DFT results

When W2SeTe3 (P3m1, No. 156) (-2.4% [11-20] uniaxial strain) is calculated with DFT-LDA, the V/N is 22.4 Å³/atom.

When ZrPtSi2 (Pmn21, No. 31) (ε_biax = +2.4% in the (001) plane) is calculated with DFT (PBEsol), the V/N is 15.9 Å³/atom.

We ran DFT (PBE) on Hg6S3Se2Te (P3m1, No. 156) and found that its V/N is 29.8 Å³/atom.

When Cu2SSe (P3m1, No. 156) (ε_biax = +1.5% in the (0001) plane) is calculated with PET-OMat-S (machine-learned potential), the V/N is 19.0 Å³/atom.

We ran PET-OMat-S (machine-learned potential) on BaCuB2O5 (C2, No. 5) (ε_biax = +3% in the (001) plane) and found that its V/N is 14.0 Å³/atom. Experimentally, unstrained BaCuB2O5 (C2) has a volume of 13.04 Å³/atom (diffraction).

We ran DFT (PBE) on AgLiTa2O6 (Cmmm, No. 65) and found that its V/N is 12.1 Å³/atom.

We ran PBE+U on Cs3RbCo2O5 (C2/c, No. 15) and found that its V/N is 22.4 Å³/atom.

We ran SevenNet-0 (machine-learned potential) on InP3O9 (Cc, No. 9) (ε_biax = +0.8% in the (001) plane) and found that its V/N is 14.1 Å³/atom. Experiment gives unstrained InP3O9 (Cc) a volume of 13.12 Å³/atom (diffraction).

We ran r2SCAN meta-GGA on TaWMo2N4 (Pmm2) and found that its V/N is 10.3 Å³/atom.

When HfCoNiSi2 (I-4m2, No. 119) is calculated with DFT (PBEsol), the V/N is 13.1 Å³/atom.

When SnSi2CGe2 (P3m1, No. 156) (ε_biax = -2% in the (0001) plane) is calculated with r2SCAN meta-GGA, the V/N is 18.8 Å³/atom.

When Au2PdInSn4 (Pmn21, No. 31) (pressurized to 0.5 GPa) is calculated with DFT (PBEsol), the V/N is 23.1 Å³/atom.

We ran DFT (PBE) on CrMoCN (R3m) and found that its V/N is 9.7 Å³/atom.

When Mn (Im-3m, No. 229) is calculated with r2SCAN meta-GGA (remark: not the ground state), the V/N is 10.8 Å³/atom. In experiments on Mn (I-43m), the volume is 12.20 Å³/atom (diffraction).

When AgMg (R-3m, No. 166) is calculated with DFT (PBE), the V/N is 19.0 Å³/atom. When AgMg (Pm-3m) is measured, the volume is 18.00 Å³/atom (diffraction).

We ran r2SCAN meta-GGA on GeSn3O8 (P312, No. 149) and found that its V/N is 22.2 Å³/atom.

We ran CHGNet 0.3.0 (machine-learned potential) on GeSiO4 (P321) (-0.8% biaxial strain in the (0001) plane) and found that its V/N is 16.8 Å³/atom.

When ScBN2 (R3m) is calculated with r2SCAN+SOC, the V/N is 10.0 Å³/atom.

When WTiCN (P-3m1, No. 164) is calculated with DFT (PBEsol), the V/N is 10.1 Å³/atom.

When CuZnInSb2 (Pmmm) is calculated with PET-OMat-S (machine-learned potential), the V/N is 23.6 Å³/atom.

We ran DFT (PBEsol) on Ag3AsO3 (R3c, No. 161) (ε_biax = -2% in the (0001) plane) and found that its V/N is 13.5 Å³/atom.

When CoSb6S2 (P-62m, No. 189) is calculated with DFT (PBEsol), the V/N is 22.4 Å³/atom.

We ran CHGNet 0.3.0 (machine-learned potential) on Ba2YTaO6 (P4/mmm, No. 123) (+1% [110] uniaxial strain) and found that its V/N is 15.8 Å³/atom.

We ran r2SCAN meta-GGA on NiAl7 (I4/mmm, No. 139) and found that its V/N is 14.8 Å³/atom.